First-principles data

BiFeO$_{3}$ (BFO) (space group Pcca) was studied in r2SCAN+rVV10, where its V/N equals 14.0 Å^3/atom. Measurements on BiFeO3 (R3c) find a volume of 12.36 Å³/atom (296 K, diffraction).
Within r2SCAN, KNb$_{6}$Se$_{8}$ (space group P-3) is found to have a ρ$_{calc}$ of 6.51 g/cm^3, an energy relative to competing phases of -2 meV atom⁻¹, a crystal binding energy relative to isolated atoms of 5.06 eV/atom and a DOS at the Fermi level of 0.15 per eV per atom.
ZnNi$_{2}$O$_{3}$ (space group P-3m1) (start: HSE06) was studied in spin-polarised G₀W₀@HSE06 (with PBE+U's spin-orbit coupling added), where its fundamental gap from one-shot GW on top of HSE06 including spin–orbit effects equals 4.29 eV, its CBM spin splitting (G0W0+SOC, HSE06 starting point) equals 0.00 eV and its E(lowest empty d) − E$_{CBM}$ (G₀W₀/HSE06 + SOC) equals 1.26 eV.
LaPtAl$_{3}$ (space group I4mm) was studied in r2SCAN, where its shear elastic modulus equals 49 GPa and its elastic modulus (E) equals 126 GPa.
CsNaSiO$_{3}$ (space group C2/m) was studied in r2SCAN, where its enthalpy of formation equals -2.44 eV/atom.
Within r2SCAN+rVV10, Mn2P (space group P4/nmm) is found to have a calculated E$_{gap}$ of 0.00 eV. When Mn2P (P-62m) is measured, the band gap is 0 eV (a metal, no gap).
Within HSE06, Rb2Ta2O3F6 (space group P-3m1) is found to have a calculated minimum direct band gap of 5.55 eV and a ρ$_{calc}$ of 5.10 g/cm^3.
SrCaMnSb$_{2}$ (space group Cc) was studied in r2SCAN, where its enthalpy of formation equals -0.95 eV/atom.
Within r2SCAN+rVV10, NdSnSb$_{3}$ (space group C2/m) is found to have an enthalpy of formation of -0.55 eV/atom.
SrMg2Sb2 (space group P-3m1) was studied in HSE06, where its calculated minimum direct band gap equals 2.20 eV.
Within PBE, Be$_{5}$B$_{7}$ (space group P-43m) is found to have a V/N of 6.9 Å^3/atom.
Ni$_{2}$PdP (space group Cmcm) was studied in r2SCAN, where its bulk modulus B$_{0}$ equals 202 GPa.
Within r2SCAN+rVV10, Mn$_{2}$CrF$_{6}$ (space group P2$_{1}$) is found to have a ρ$_{calc}$ of 3.98 g/cm^3, an energy relative to competing phases of 32 meV atom⁻¹ and a crystal binding energy relative to isolated atoms of 4.61 eV/atom.
Within r2SCAN+rVV10, Han purple (BaCuSi$_{2}$O$_{6}$) (space group I4/mmm) is found to have a calculated E$_{gap}$ of 1.96 eV.
Within r2SCAN+rVV10, K$_{2}$ZnO$_{2}$ (space group Ibam) is found to have an enthalpy of formation of -1.52 eV/atom.
Ni$_{2}$Be$_{3}$B$_{2}$ (space group C2/c) was studied in PBE, where its calculated E$_{gap}$ equals 0.00 eV.